When KFe2As2 [I4/mmm] (-4.5% uniaxial strain along [110], other dimensions held) is calculated with DFT (PBE), the magnetic moment is 0.36 μB/atom.

When NaFeAs [P4/nmm] (-1% uniaxial strain along [001]) is calculated with DFT (PBE) (remark: doubtful), the lattice constant a is 3.934 Å, the lattice constant c is 6.824 Å, the density is 4.835 g/cm³, the mean distance to the nearest neighbour is 2.559 Å, the shortest distance from Na to its first shell of neighbours is 2.991 Å and the longest distance from Na to its first shell of neighbours is 3.180 Å. In experiments on unstrained NaFeAs (tetragonal 111-type, P4/nmm), a = 3.947 Å.

We ran GFN1-xTB (tight binding) on InGaN2 [Pmn21] (+1% uniaxial strain along [010]) and found that its energy relative to the unstrained cell is 0.527 meV/atom and its uniaxial stress, positive in tension is 1.110 GPa.

When rutile (TiO2) (-1.2% biaxial strain in the (001) plane) is calculated with GFN1-xTB (tight binding), the energy relative to the unstrained cell is 2.128 meV/atom and the mean in-plane stress, positive in tension is -3.127 GPa.